First-principles data

r2SCAN gives Ba3HfZr2O9 (barium hafnium zirconium oxide) (#164) a softest optical mode frequency at q = 0 (negative if unstable) of 88.32 cm-1, a one-third of the trace of the high-frequency dielectric tensor of 4.435, a long-wavelength refractive index n∞ averaged over polarisation directions of 2.106 and a refractive index difference ne − no of 0.000. PBEsol predicts that Sr2MgP2 (strontium magnesium phosphide) (#36) has a vt (polycrystal) of 2.999 km/s and a θD from the mean sound velocity of 333.6 K. SevenNet-l3i5 (machine-learned potential) predicts that ordered WTiGe1.5Si2.5 (#99) has a formation energy from the elements of -0.27 eV per atom. PBEsol gives KRb3AuICl2 (Pm) (remark: without LO-TO splitting) a highest Γ-point phonon frequency of 128 cm-1. PBEsol gives PbAl2ZrO6 (P-3m1) (remark: doubtful) a static dielectric constant of 23.1. HSE12s gives ordered Sn0.1Ge0.9 (#8) a mean atomic volume of 24.0 Å³/atom. PBEsol gives Ca3HfZr2Sb6 (Cm) a N(E) within ~0.4 eV of EF of 0.340 states/eV per atom, a Hill shear modulus of 25.22 GPa, a Young's modulus E in the Hill approximation of 66.23 GPa, a maximum zone-centre phonon frequency ω_max of the modelled cell of 197.7 cm-1, an E_mix (ref. CaZrSb2 and CaHfSb2, both R3m) of 0.020 meV atom⁻¹ and a Poisson's ratio (Voigt–Reuss–Hill average) of 0.313. SevenNet-l3i5 (machine-learned potential) gives intermetallic Zr6CdGa (#200) a formation energy from the elements of -0.19 eV per atom. PBEsol gives In2Ga5As7 (indium gallium arsenide) (#119) (remark: doubtful: the gap is so narrow that the bands may be crossed or inverted) a calculated band gap Eg of 0.04 eV. PBEsol gives LaSb2O4Br (P4/mmm) a bulk modulus B0 of 73 GPa. PBEsol gives Sc2Si2Se7 (C2/m) a bulk modulus B0 of 49 GPa. r2SCAN+D3(BJ) predicts that GePTe3 (R-3) (-3% biaxial strain in the (0001) plane) (remark: doubtful: it relaxed to a cell whose proportions differ from the given one's by over 8%) has a softest optical mode frequency at q = 0 (negative if unstable) of 19.12 cm-1. PBEsol+D3(BJ) predicts that InSnSb (P3m1) has a N(E) within ~0.4 eV of EF of 0.370 states/eV per atom. LDA gives cubic Na3Sb (under uniaxial strain of -0.5% in the [001] direction) an energy difference ΔE with respect to the unstrained lattice of 0.023 meV atom⁻¹ and a uniaxial stress σ (positive in tension) of -0.051 GPa. HSE06 predicts that LaMn2Al2C (lanthanum manganese aluminum carbide) (#123) has a N(E) within ~0.4 eV of EF of 0.361 states/eV per atom, a spin polarization P close to the Fermi level of -4.79 % and a maximum site-projected spin moment of 3.414 μB. TASK predicts that Ca2GeSiN4 (I-4) has a reciprocal of the direction-averaged inverse hole effective mass of 1.281 m_0. LDA predicts that MgGa2Se3Te (P1) has a formation energy from the elements of -0.67 eV per atom. PBEsol gives ordered AlSnSe1.5S0.5 (#42) (under uniaxial strain of -4.5% in the [010] direction) a mean atomic volume of 24.3 Å³/atom. PET-OMat-S (machine-learned potential) predicts that intermetallic Ta3WMo2 (#123) has a softest optical mode frequency at q = 0 (negative if unstable) of 66.51 cm-1. mBJ predicts that CdZn5Te6 (cadmium zinc telluride) (#25) has a calculated Eg (direct) of 2.217 eV. EAM (force field) predicts that intermetallic Zr2NiAl8 (#123) has a single-crystal elastic constant C44 of 14.12 GPa, a Poisson's ratio (Voigt–Reuss–Hill average) of 0.421, a vL (polycrystal) of 4.342 km/s, a vt (polycrystal) of 1.603 km/s and a θD from the mean sound velocity of 206.0 K. As measured, unstrained BaO (Fm-3m) has a highest zone-centre phonon of 146 cm⁻¹ (infrared TO mode). r2SCAN predicts that NiAs-type BaO (P63/mmc) (-1% biaxial strain in the (11-20) plane) (remark: without LO-TO splitting) has a highest Γ-point phonon frequency of 438 cm-1. Measurements on unstrained YTaO4 (phase not stated) find an optical gap of 5.0 eV (luminescence excitation spectrum). rev-vdW-DF2 gives YTaO4 (Pnc2) (on the lattice of ScTaO4) a calculated band gap Eg of 3.59 eV. PET-OMat-S (machine-learned potential) predicts that ordered Sn0.25Si0.75O2 (#10) has a mean atomic volume of 9.1 Å³/atom.